DFT results

LiAg2Cd [Fm-3m], (110) surface, 6.9 Å film
functional: r2SCAN
vacuum work function: 3.9 eV

D019 Ti3Sn, (0001) facet, t_film = 4.7 Å
functional: PBEsol
vacuum work function: 4.3 eV

orthorhombic ordered TaAs0.5P0.5 [Imm2, No. 44], (010) facet, t_film = 10.1 Å
functional: optB88-vdW
vacuum work function: 4.9 eV

orthorhombic TaTiSi2 [Cmmm, No. 65], (010) facet, t_film = 11.4 Å
functional: PBEsol
vacuum work function: 4.0 eV

rhombohedral PdAu [R-3m, No. 166], (11-20) facet, t_film = 5.7 Å
functional: PBE
vacuum work function: 5.1 eV

tetragonal HfSiS [P4/nmm, No. 129], (100) facet, t_film = 3.5 Å
functional: PBEsol
vacuum work function: 4.6 eV

WC-type MoP, (11-20) facet, t_film = 8.0 Å
functional: PBE
vacuum work function: 4.5 eV

ScIn2Al3S3Te6, two-dimensional (2D) nanosheet
functional: PBEsol
remark: doubtful
vacuum work function: 5.4 eV

tetragonal LuNi2B2C [I4/mmm, No. 139], (100) facet, t_film = 6.9 Å
functional: r2SCAN
vacuum work function: 4.3 eV

NiAs-type CrSb [P6_3/mmc, No. 194], (11-20) facet, t_film = 3.9 Å
functional: PBEsol
vacuum work function: 5.1 eV

orthorhombic TiTaSi4 [Amm2, No. 38], (010) facet, t_film = 7.1 Å
functional: r2SCAN+SOC
vacuum work function: 4.7 eV

hexagonal WN [P6_3mc, No. 186], (10-10) facet, t_film = 7.5 Å
functional: AM05
remark: doubtful: the cells may differ in a second way, such as a distortion that only some of them made, so their differences needn't come from the stated change
vacuum work function: 4.2 eV
experiment: WN (phase not stated): work function 5 eV

β-NiAl, (110) facet, t_film = 6.1 Å
functional: PBE
vacuum work function: 4.7 eV
experiment: work function 4.81 eV (CsCl structure (B2), (110) face, photoemission low-energy cutoff)

FeGa2S4, two-dimensional (2D) nanosheet
functional: vdW-DF-cx
vacuum work function: 4.3 eV

trigonal Au3AgIn [P3m1, No. 156], (11-20) facet, t_film = 4.6 Å
functional: PBE
vacuum work function: 4.7 eV

B2 MgAu [Pm-3m, No. 221], (110) facet, t_film = 14.0 Å
functional: PBE
vacuum work function: 4.1 eV

Y2AlSnGe2, (100)-oriented slab, approximately 10 Å thick, indexed in the ordered unit cell, with Lu on the outermost Y sites
functional: PBE
vacuum work function: 3.6 eV

tetragonal Sb2POCl [P4/nmm, No. 129], (100) facet, t_film = 5.8 Å
functional: PBEsol
vacuum work function: 4.4 eV

monoclinic TaP2 [C2/m, No. 12], (100) facet, t_film = 15.4 Å
functional: LDA
vacuum work function: 3.8 eV

hcp Ni, (0001) facet, t_film = 8.2 Å
functional: PBE
vacuum work function: 5.1 eV
experiment: Ni (Fm-3m): work function 5.1 eV (measured in UHV)

trigonal PtSeTe [P3m1, No. 156], two-dimensional (2D) nanosheet, 5 layers thick
functional: PBEsol
remark: doubtful
vacuum work function: 5.2 eV

tetragonal FeCo2Zn [P4/mmm, No. 123], (110) facet, t_film = 4.0 Å
functional: PBE
vacuum work function: 4.5 eV

rutile VO2 [P4_2/mnm, No. 136], (001) facet, t_film = 5.7 Å
functional: PBE
vacuum work function: 4.9 eV
experiment: VO2 (P21/c): work function 4.81 eV

hexagonal MoPH [P-6m2, No. 187], (11-20) facet, t_film = 6.1 Å
functional: PBE
vacuum work function: 4.6 eV

orthorhombic HfPtSi2 [Pmc2_1, No. 26], (010) facet, t_film = 20.4 Å
functional: r2SCAN
vacuum work function: 3.5 eV

IrPtO4 [Cmmm], (010) surface, 12.9 Å film
functional: PBE
vacuum work function: 6.3 eV

rock-salt ZrN, (110) facet, t_film = 11.4 Å
functional: PBEsol
vacuum work function: 2.9 eV
experiment: ZrN (Fm-3m): work function 3.9 eV

tetragonal ordered W0.5Mo0.5Ge0.5Si1.5 [P4mm, No. 99], (110) facet, t_film = 9.2 Å
functional: PW91
vacuum work function: 4.2 eV

orthorhombic HfPtSi [Pnma, No. 62], (001) facet, t_film = 15.0 Å
functional: vdW-DF2
vacuum work function: 4.1 eV

CuO [P42/mmc], (101) surface, 7.7 Å film
functional: PBEsol+D3(BJ)
vacuum work function: 5.1 eV
experiment: CuO (C2/c): work function 5.34 eV (photoelectric threshold of semiconductor, surface possibly not fully clean)

Al2Cu, (110)-oriented slab, about 8 Å thick, with indium in place of the outermost aluminum
functional: PBEsol
vacuum work function: 4.3 eV

orthorhombic Nb2C [Pnma, No. 62], (100) facet, t_film = 10.9 Å
functional: PBEsol
vacuum work function: 3.4 eV